Calculated properties

crystal; space group; system; experiment; functional; remark; result
W5Mo4; I4/mmm; -2% biaxial strain in the (100) plane; -; r²SCAN; without LO-TO splitting; maximum zone-center phonon frequency (no LO-TO splitting) 269 cm-1
SrAg2SnSi; #107; in the unit cell of SrMg2SnSi; -; SCAN+rVV10; doubtful; N(E) within ~0.2 eV of EF 0.363 states/eV per atom
In4Al3As2Sb5; #160; uniaxially strained by +1% along [0001]; -; MACE-MPA-0 (machine-learned potential); -; atomic volume 32 Å3/atom
BaSr2Cd; #139; -; -; HISS; without LO-TO splitting; maximum zone-center phonon frequency (no LO-TO splitting) 100 cm-1
SrSb2HfO6; #146; -; -; HISS; doubtful; calculated band gap 5.2 eV
VNiAs; #189; -; -; MACE-MPA-0 (machine-learned potential); -; bulk modulus K 167 GPa
ScNiAs; F-43m; -1% biaxial strain in the (001) plane; -; r²SCAN0; -; calculated minimum direct energy gap 2.220 eV
rhombohedral barium titanate; #160; (11-20) in-plane biaxial strain of -1.6%; unstrained BaTiO3 (R3m): volume = 12.85 Å³/atom (diffraction); r²SCAN; -; atomic volume 13 Å3/atom
NiGaP; F-43m; on the lattice of NiAlP; -; GGA-PBEsol; -; magnetic moment per atom 0.0 μB per atom
BaNiZnAs2; I-4m2; -; -; GGA-PBEsol; -; "N(E) within ~0.2 eV of EF 0.584 states/eV per atom; modulus of rigidity (Hill average) 26.82 GPa; VRH-averaged elastic modulus E 70.77 GPa; C11 122.7 GPa; C12 34.12 GPa; C13 55.44 GPa"
BaAgCuSi; #160; -; -; GGA-PBEsol; -; ΔHf -0.2 eV atom⁻¹
RhIr4Al5; #123; -; -; PET-OMat-S (machine-learned potential); -; "C44 122.7 GPa; polycrystalline Poisson's ratio ν (Hill average) 0.299; polycrystalline longitudinal sound velocity 5.396 km s⁻¹; transverse wave speed cT in a polycrystalline solid 2.891 km s⁻¹; Debye temperature from elastic constants 402.2 K"